Calculated properties

Task: estimate the HSEsol result for CSi3 [Pmmn, #59].
Answer: near-Fermi-level density of states (DOS, window half-width ≈ 0.4 eV) 0.041 states/eV per atom and highest phonon frequency at q = 0 for the cell used in the calculation 834.5 1/cm

Task: estimate the DFT (PBEsol) result for the yttrium hafnium nitride Y2HfN3 [I4/mmm, #139].
Answer: volume 13 Å^3/atom

Q: What does PET-OMat-S (machine-learned potential) give for Li2ZnThTe4 [P2/m]?
A: The frequency of the lowest Γ-point optical mode (negative values denote imaginary frequencies) is -75.19 1/cm.

Task: estimate the r2SCAN meta-GGA result for LaAg2Al2 [I4/mmm] (-1.5% biaxial strain in the (110) plane).
Answer: strain along the (110) plane normal 1.746 %

Task: estimate the WC result for the magnesium rhodium nickel carbide MgRh2NiC [P4/mmm, #123].
Answer: formation energy from the elements -0.3 eV atom⁻¹

Task: estimate the r2SCAN meta-GGA result for Mg3BN3 (magnesium boronitride) [P4/mmm, #123] (uniaxially strained by -1.2% along [110]).
Answer: volume 11 Å^3/atom
Experimentally, unstrained Mg3BN3 (P63/mmc) has a volume of 12.46 Å³/atom (diffraction).

Q: What does DFT-LDA give for P2Te5 [C2/m, #12]?
A: The volume is 27 Å^3/atom.

Q: What does r²SCAN+SOC give for C54 TiGe2 [Fddd]?
A: The near-Fermi-level density of states (DOS, window half-width ≈ 0.2 eV) is 0.330 states/eV per atom.

Q: What does HSE06 hybrid DFT give for intermetallic Rh2In2Sn [P-3m1, #164] (remark: doubtful: it includes the strain energy of another functional's geometry)?
A: The formation energy from the elements is -0.6 eV atom⁻¹.

Task: estimate the r2SCAN meta-GGA result for Al2Te3 (dialuminum tritelluride) [Imm2, #44].
Answer: Debye temperature Θ_D from the average sound velocity 200.7 K

Task: estimate the optB88-vdW result for Ta4C3Si [Pmm2, #25] (lattice fixed to that of Mo4C3Si).
Answer: near-Fermi-level density of states (DOS, window half-width ≈ 0.2 eV) 0.646 states/eV per atom

Q: What does r2SCAN meta-GGA give for SrPbCu2O2S2 [P3m1, #156] (remark: doubtful: it includes the strain energy of another functional's geometry)?
A: The formation energy from the elements is -1.1 eV atom⁻¹.

Q: What does DFT (PBEsol) give for the manganese nickel arsenide Mn3NiAs [P-4m2, #115] (remark: doubtful)?
A: The near-Fermi-level density of states (DOS, window half-width ≈ 0.4 eV) is 0.902 states/eV per atom, the highest phonon frequency at q = 0 for the cell used in the calculation is 306.4 1/cm and the largest on-site spin moment is 2.811 μB.

Q: What does AM05 give for Rb2NaRhI4Br2 [C2/m, #12] (external pressure of 4 GPa)?
A: The volume is 31 Å^3/atom.

Task: estimate the HSE06 hybrid DFT result for TaAu5 [P4/mmm].
Answer: frequency of the lowest Γ-point optical mode (negative values denote imaginary frequencies) 44.29 1/cm

Q: What does r2SCAN meta-GGA give for intermetallic AuInSn [F-43m, #216]?
A: The lattice constant a is 6.642 Å, the density ρ is 9.758 g/cm3 and the mean NN distance is 2.876 Å.